scheelite-type YVO4 (I41/a) by HSE06 => calculated widest DOS gap near the Fermi level EF 4.401 eV, calculated energy gap between occupied and unoccupied states 4.401 eV; vs observed: YVO4 (I41/amd): optical gap = 4.0 eV (approximate absorption edge)
As2Cs2HgK2 (R-3m, #166), neutral Hg vacancy defect, 28-site supercell by HSE06 => calculated widest DOS gap near the Fermi level EF 0.598 eV, calculated energy gap between occupied and unoccupied states 0.591 eV
MgTe3Zn2 (Cmc21, #36) by RS-DDH => calculated widest DOS gap near the Fermi level EF 2.404 eV, calculated energy gap between occupied and unoccupied states 2.404 eV
wolframite-type MoNiO4 by r2SCAN50 (remark: doubtful) => calculated widest DOS gap near the Fermi level EF 6.106 eV, calculated energy gap between occupied and unoccupied states 6.106 eV; vs observed: band gap = 1.7 eV (polycrystal, 295 K, optical reflectance edge)
In3Sc2Se6Y (C2/m, #12) by HSE06 => calculated widest DOS gap near the Fermi level EF 0.782 eV, calculated energy gap between occupied and unoccupied states 0.782 eV
Al3Ga2P3Sb2 (Cm, #8), Bi atom occupying a Sb lattice site (site 2 of 2), sublattice concentration 1/6 by PBEsol => calculated widest DOS gap near the Fermi level EF 0.448 eV, calculated energy gap between occupied and unoccupied states 0.448 eV
inverse spinel NiFe2O4 (Imma), Cr substituting for Ni, 1 in 4 by HSE06 (remark: doubtful) => calculated widest DOS gap near the Fermi level EF 1.515 eV, calculated energy gap between occupied and unoccupied states 0.000 eV, net spin magnetization integrated over the cell 40 μ_B, largest local magnetic moment (spin contribution) 4.174 μ_B
PoSbBr (P3m1), Bi substituting for Po, 1 in 9 by HSE06+D3(BJ) => calculated widest DOS gap near the Fermi level EF 0.466 eV, calculated energy gap between occupied and unoccupied states 0.000 eV